Simulation summary

1. triclinic CsS2O6F (P1): HSE06 average volume per atom 22.8 A^3/atom
2. tetragonal SrNa2SbH (P4/mbm): HSE06 average volume per atom 24.3 A^3/atom
3. rhombohedral Cd2Ni3S2 (R-3m): r²SCAN average volume per atom 16.1 A^3/atom
4. rhombohedral OsCrFeLiO6 (R3): r²SCAN average volume per atom 10.1 A^3/atom
5. CsNa2Br3 (Immm): r2SCAN+rVV10 average volume per atom 33.4 A^3/atom
6. Mn2Pd (Pnma): r²SCAN average volume per atom 14.8 A^3/atom
7. Fe3Cr2Si3O12 (Ia-3d): r2SCAN+U average volume per atom 10.0 A^3/atom [experiment: volume 9.93 Å³/atom (diffraction)]
8. orthorhombic Pd4Sc5Si6 (Immm): PBE average volume per atom 16.8 A^3/atom [experiment: volume 16.50 Å³/atom (293 K, diffraction)]
9. orthorhombic V2ScH7 (Cmcm): r²SCAN average volume per atom 6.6 A^3/atom
10. Y2B3C5 (Pmc21): PBE average volume per atom 10.3 A^3/atom
11. rhombohedral Al3ScO6 (R3): r²SCAN average volume per atom 9.2 A^3/atom
12. orthorhombic V2Mn2O9 (Immm): r2SCAN+U average volume per atom 11.7 A^3/atom
13. orthorhombic TaTl3S4 (Pmn21): r²SCAN average volume per atom 32.8 A^3/atom [experiment: TaTl3S4 (I-43m): volume 28.20 Å³/atom (diffraction)]
14. monoclinic Bi2BaO4 (C2/m): PBEsol average volume per atom 20.7 A^3/atom
15. RbMnVS4 (I-4): PBE average volume per atom 28.4 A^3/atom
16. BaCaAlF7 (C2/m): r²SCAN average volume per atom 13.5 A^3/atom [experiment: BaCaAlF7 (P2/c): volume 13.59 Å³/atom (293 K, diffraction)]
17. MgMn4BeAs4 (P222): r²SCAN average volume per atom 20.3 A^3/atom
18. trigonal GaLaTeO6 (P312): HSE06 average volume per atom 13.3 A^3/atom
19. hexagonal SnPtLu (P-62m): r²SCAN average volume per atom 20.8 A^3/atom
20. cubic lanthanum titanium trioxide (Pm-3m), NSP calculation: PBE average volume per atom 12.4 A^3/atom [experiment: LaTiO3 (Pm-3m): volume 12.05 Å³/atom (diffraction)]
21. orthorhombic Er7Si2Po2 (Imm2): r²SCAN average volume per atom 27.0 A^3/atom
22. triclinic VCrAlO7 (P-1): r²SCAN average volume per atom 12.7 A^3/atom
23. TiCl3 (C2/c): r2SCAN+U+rVV10 average volume per atom 22.2 A^3/atom [experiment: TiCl3 (R-3): volume 24.04 Å³/atom (diffraction)]
24. hexagonal NiB (nickel monoboride) (P63/mmc): r²SCAN average volume per atom 8.4 A^3/atom [experiment: NiB (Cmcm): volume 8.02 Å³/atom (diffraction)]